Calculated properties

1. MgHfZn2 (Fm-3m, No. 225): HSE12 density of states within about 0.2 eV of the Fermi energy 0.231 states/eV per atom, average vF 7.513 10⁵ m/s, modulus of rigidity (Hill average) 53.75 GPa, Hill-averaged Young's modulus 133.7 GPa, elastic constant C11 134.7 GPa, elastic constant C12 63.13 GPa
2. Ca3ZnO4 (I4/mmm, No. 139): vdW-DF elastic constant C33 210.0 GPa, elastic constant C44 75.95 GPa, Voigt-Reuss-Hill Poisson ratio ν_VRH 0.230, aggregate compressional wave velocity VP 7.262 km s⁻¹, transverse elastic wave velocity in the polycrystal 4.301 km s⁻¹, Debye temperature ΘD from the average sound velocity 593.6 K
3. WAs2 (C2/m, No. 12), uniaxially strained by +2% along [010]: DFT-r2SCAN lattice parameter a 9.048 Å, length of lattice vector b 3.416 Å, c lattice constant 7.672 Å, theoretical density 10.74 g/cc, nearest-neighbor distance averaged over all atoms 2.547 Å, minimum first-shell coordination distance d_min of W 2.580 Å [lab value: WAs2 (C2/m): a = 9.085, b = 3.318, c = 7.69 Å (powder, X-ray diffraction, on the paper's own axes)]
4. PtAl (Pm-3m, No. 221), at the lattice parameters of PtCu: AM05 density of states within about 0.2 eV of the Fermi energy 0.316 states/eV per atom, average vF 10.29 10⁵ m/s
5. Mg4As2O (I4/mmm, No. 139): TPSS mean atomic volume 16.8 Å³ per atom
6. YAg5Sb (P4/mmm): DFT-r2SCAN mean atomic volume 21.8 Å³ per atom
7. Mg4Mn4Si3Ge (I4mm, No. 107), uniaxially strained by +1% along [110]: HISS (remark: not the ground state; doubtful) mean atomic volume 18.7 Å³ per atom
8. Ag2HgGeSe2Te2 (Fmm2, No. 42): HISS calculated band gap 0.54 eV
9. NaLi3Be2S4 (Cm, No. 8), at 2 GPa: DFT-PBEsol (remark: without LO-TO splitting) top zone-centre optical mode 618 cm-1
10. Li2TlAsS4 (I-42m, No. 121): DFT-HSE06 calculated direct band gap 2.447 eV
11. CdIn2SnO6 (R3, No. 146), uniaxially strained by -1.5% along [1-100]: DFT (LDA) calculated band gap 0.94 eV
12. AcScTeO6 (P312, No. 149), uniaxially strained by +2% along [0001]: DFT-HSE06 lowest ω_opt(Γ) (< 0 if imaginary) 103.8 cm-1
13. Mg3Y (Pm-3m): PET-OMAD-S (machine-learned potential) lowest ω_opt(Γ) (< 0 if imaginary) 139.9 cm-1
14. VNbMoP3 (R3, No. 146), (0001) plane strained biaxially by +1.6%: DFT-PBEsol (remark: without LO-TO splitting) top zone-centre optical mode 415 cm-1
15. Be5Ti (P6/mmm, No. 191): DFT-PBEsol (remark: without LO-TO splitting) top zone-centre optical mode 780 cm-1
16. TiVW6 (P4/mmm, No. 123): PET-MAD-S 1.6 (machine-learned potential) bulk modulus 215 GPa